Within DFT-PBEsol, In<sub>3</sub>Al<sub>2</sub>P<sub>5</sub> (R3m) is found to have a hole mass (harmonic mean over directions) of 0.236 m_e, a shear modulus (Hill average) of 36.58 GPa, a Young's modulus (Hill average) of 94.17 GPa, an elastic constant C11 of 129.2 GPa and an elastic constant C12 of 49.15 GPa.
A neutral native oxygen interstitial (O<sub>i</sub>) in Fe<sub>2</sub>Se<sub>3</sub>O<sub>9</sub> (P6<sub>3</sub>/m) (28-atom cell) was studied in DFT-HSE06 (remark: not the ground state), where its calculated widest gap near the Fermi level equals 2.824 eV, its calculated gap between filled and empty levels equals 2.824 eV, its net spin moment of the cell equals 20 μB and its largest spin moment on one atom equals 4.222 μB.
Within MACE-MPA-0 (machine-learned potential), a neutral Pt vacancy in PtAu (P4/mmm) (32-atom cell, Pt-rich) is found to have a formation energy of 0.62 eV.
the Al<sub>2</sub>NP (11-20) surface (R3m) (6.9 Å film) was studied in DFT-r2SCAN, where its ionization energy equals 5.50 eV.
Within DFT-HSE06, the Te (0001) surface (P3<sub>1</sub>21) (8.0 Å film) is found to have a work function of 4.85 eV. Experiment gives Te (P3121) a work function of 4.8 eV (photoelectric).
Within DFT-HSE06, a 2D form of CoIrCl<sub>6</sub> is found to have a calculated widest gap near the Fermi level of 2.336 eV and a calculated gap between filled and empty levels of 2.336 eV.
Within DFT-r2SCAN, the TiO<sub>2</sub> (010) surface (Pnma) (7.5 Å film) is found to have an ionization energy of 8.09 eV. In experiments on TiO2 (anatase, I41/amd), the ionisation energy is 7.3 eV (valence band maximum relative to vacuum).
Within DFT-PBEsol, the InGaAlAs<sub>3</sub> (11-20) surface (P3m1) (4.2 Å film) (remark: doubtful: it includes the strain energy of another functional's geometry) is found to have a surface energy of 0.56 J/m².
the Al<sub>2</sub>Cu (001) surface (Immm) (16.6 Å film) was studied in r2SCAN+D3(BJ) (remark: doubtful: it includes the strain energy of another functional's geometry), where its surface energy equals 1.34 J/m².
YSc<sub>3</sub>O<sub>6</sub> (R3) was studied in DFT-PBEsol, where its lattice constant a equals 5.480 Å and its lattice constant c equals 14.44 Å.
Sr<sub>2</sub>FeNiO<sub>6</sub> (P4/mmm) was studied in SevenNet-l3i5 (machine-learned potential), where its volume equals 11.9 Å³ per atom.
Within DFT-PBE, the InSb (110) surface (11.7 Å film) is found to have an electron affinity of 4.03 eV. In experiments on it, the electron affinity is 4.59 eV (single crystal, (110) face, photoelectric threshold minus gap).
Within DFT-PBE, a 2D form of Pb<sub>2</sub>Sn<sub>2</sub>Se<sub>5</sub>S (remark: doubtful) is found to have a work function of 5.94 eV.
Within DFT-r2SCAN, Pb<sub>4</sub>SnTe<sub>5</sub> (C2/m) is found to have a lattice constant a of 7.964 Å, a lattice constant b of 4.597 Å and a lattice constant c of 18.98 Å.
BaPbSn<sub>2</sub>S<sub>4</sub> (C2/m) was studied in PET-OMat-S (machine-learned potential), where its volume equals 28.1 Å³ per atom.
Carbon replacing nitrogen (C<sub>N</sub>) (next to 3 Sn) in Sn<sub>3</sub>Ge<sub>3</sub>N<sub>8</sub> (P-6) (1 in 16) was studied in DFT-PBEsol (remark: doubtful), where its net spin moment of the cell equals 0.500 μB and its largest spin moment on one atom equals 0.225 μB.
A sheet of MoReS4 (Cm) (1 layer) was studied in PBE+D3(BJ), where its cleavage energy equals 0.58 J/m².
Within DFT-PBE, the Ga<sub>2</sub>PAs (110) surface (Pmc2<sub>1</sub>) (3.4 Å film) is found to have an ionization energy of 5.44 eV.
Cu<sub>2</sub>InGaO<sub>4</sub> (Pnnm) was studied in DFT-PBE, where its lattice constant a equals 5.548 Å, its lattice constant b equals 11.60 Å and its lattice constant c equals 3.186 Å.
Within DFT-r2SCAN, Y2CoGa8 (P4/mmm) is found to have a density of states within about 0.4 eV of the Fermi level of 0.331 states/eV per atom.
the InGa<sub>2</sub>N<sub>3</sub> (010) surface (Cm) (5.0 Å film) was studied in DFT-PBE, where its mean distance to the nearest neighbour equals 1.937 Å, its distance between the film's outermost nuclei equals 3.341 Å and its shortest distance between two atoms equals 1.865 Å.
Within DFT-r2SCAN, nitrogen replacing carbon (N<sub>C</sub>) (site 5 of 6) in ZrNb<sub>3</sub>Si<sub>2</sub>C<sub>6</sub> (P3m1) (16.7% N) is found to have a lattice constant a of 3.290 Å, a lattice constant c of 16.70 Å, a mean distance from the doped site to its nearest neighbour of 1.782 Å and a change in volume per atom of -1.764 %.
The (11-20) surface of SnPb3C2Ge2 (P3m1) (10.3 Å film) was studied in DFT-r2SCAN (remark: doubtful: it includes the strain energy of another functional's geometry), where its surface energy equals 0.57 J/m².
A 2D form of GeCrTe<sub>3</sub> (R-3) (1 layer) was studied in PBE+D3(BJ), where its magnetic moment equals 0.60 μB per atom.
AlAs was studied in DFT-r2SCAN, where its static dielectric constant equals 10.2. Measurements on it find a static permittivity of 10.06 (300 K, derived from the measured refractive index).
Within PET-OMat-S (machine-learned potential), bismuth replacing selenium (Bi<sub>Se</sub>) in a sheet of TiSSe (1 in 12) is found to have a substitution energy of 1.51 eV.
Within PBE0@PBE, GeSi<sub>5</sub>N<sub>8</sub> (Pm) is found to have a calculated widest gap near the Fermi level of 6.174 eV and a calculated gap between filled and empty levels of 6.174 eV.
Ag6AsPS8 (Pm) was studied in DFT-PBEsol, where its density equals 4.949 g/cm³, its mean distance to the nearest neighbour equals 2.265 Å, its lattice constant a equals 6.505 Å, its lattice constant b equals 7.640 Å, its lattice constant c equals 6.815 Å and its β of the conventional cell equals 90.01 °.
Within DFT-PBEsol, the (111) surface of NiAg3 (Pm-3m) (4.6 Å film) is found to have a work function of 4.80 eV.
Within rev-vdW-DF2, MgGeTi2O6 (R3) is found to have a hole mass (harmonic mean over directions) of 6.914 m_e.
Within DFT-r2SCAN, the (110) surface of SnPtSe4 (Imma) (8.2 Å film) is found to have an ionization energy of 5.71 eV.
the orthorhombic NiGe (001) surface (11.5 Å film) was studied in DFT-PBEsol, where its work function equals 4.44 eV.